First-principles data

1T-HfSe₂ (space group P3̄m1), -1.5% biaxial strain in the (0001) plane / optB86b-vdW / strain energy per atom: 5.178 meV per atom / average in-plane stress (σxx + σyy)/2 (tensile > 0): -2.221 GPa
YLa₃O₄Cl₄ (space group I4mm) / MACE-MPA-0 (machine-learned potential) / formation energy from the elements: -3.29 eV per atom
W₆Ti (space group Fmmm), +2.4% biaxial strain in the (001) plane, other dimensions held / PET-OMAD-S (machine-learned potential) / strain energy per atom: 31.34 meV per atom / average in-plane stress (σxx + σyy)/2 (tensile > 0): 12.66 GPa
Ni₄GeSi₃ (space group Pm), +2.4% biaxial strain in the (001) plane / PET-OMat-S (machine-learned potential) / strain energy per atom: 9.612 meV per atom / average in-plane stress (σxx + σyy)/2 (tensile > 0): 4.911 GPa
CaCu5-type Cu₅La / DFT-LDA (remark: doubtful: it includes the strain energy of another functional's geometry) / formation energy from the elements: -0.11 eV per atom; vs experiment: formation enthalpy = -75.7 kJ/mol (298 K)
CoNiSi₄ (space group P4/mmm) / GGA-PBEsol / volume: 12.6 A^3/atom
Na2RuO3 (space group C2/m) / r²SCAN / electronic density of states near the Fermi level (within about 0.4 eV): 0.300 states/eV per atom / spin polarization near EF: -97.45 % / maximum atom-resolved spin moment: 1.450 μ_B
LuScF₆ (space group P2/m) / GGA-PBE / volume: 13.4 A^3/atom
B1 LiCl / GGA-PBE / volume: 17.2 A^3/atom; vs experiment: volume = 17.00 Å³/atom (diffraction)
WHfO₄ (space group P4/mmm) / GGA-PBE / electronic density of states near the Fermi level (within about 0.2 eV): 0.780 states/eV per atom
L10 NiFe, +2% biaxial strain in the (001) plane, other dimensions held / PET-OMat-S (machine-learned potential) (remark: without LO-TO splitting) / highest phonon wavenumber at q = 0 (without LO–TO splitting): 262 1/cm
TiHfS₂Se₂, 2D form, +1.6% biaxial strain in its plane / optB86b-vdW / EA: 5.60 eV
PtSe (space group P6₃/mmc) / PET-MAD-S 1.6 (machine-learned potential) / volume: 18.8 A^3/atom
YScGaN3 (space group Cm), +4.5% biaxial strain in the (001) plane / GGA-PBEsol / strain energy per atom: 44.82 meV per atom / average in-plane stress (σxx + σyy)/2 (tensile > 0): 12.29 GPa
SnGe₅N₈ (space group Pm) / GGA-PBE / CBM effective mass: 0.23 m_e
GaSrSiH (space group P3m1) / GGA-PBE / lowest q = 0 optical phonon frequency ν_opt (minus sign if imaginary): 121.0 1/cm